| Compound | Space group | Method | Bulk modulus [GPa] | measured |
|---|---|---|---|---|
| CsCl-type PdIn | - | PET-OMAD-S (machine-learned potential) | 126 | - |
| ordered K0.75Na0.25I | Pm-3m | PET-OMAD-S (machine-learned potential) | 13 | - |
| Ge2 Ru1 W1 | Fm-3m | PET-MAD-S 1.6 (machine-learned potential) | 196 | - |
| C1 Nb1 Ta1 | P3m1 | PET-OMAD-S (machine-learned potential) | 210 | - |
| AlB2-type ZrB2 | P6/mmm | GGA-PBEsol | 250 | bulk modulus = 218 GPa |
| NbVMo | I4mm | r²SCAN | 207 | NbVMo (alloy, Im-3m): bulk modulus = 223.1 GPa (from elastic constants measured by in-situ neutron diffraction) |
| WC-type VN | - | GGA-PBEsol | 363 | VN (B1, Fm-3m): bulk modulus = 268 GPa (film on MgO substrate) |
| C2 Hf1 Ta1 | P4/mmm | GGA-PBEsol | 297 | - |
| Hf2NbC2N | P3m1 | GGA-PBEsol | 276 | - |
| L12 LuAl3 | Pm-3m | r²SCAN | 88 | - |
| ordered MoAs0.5Sb0.5 | P-6m2 | r²SCAN | 172 | - |
| antifluorite Rb2Se | Fm-3m | r²SCAN | 15 | - |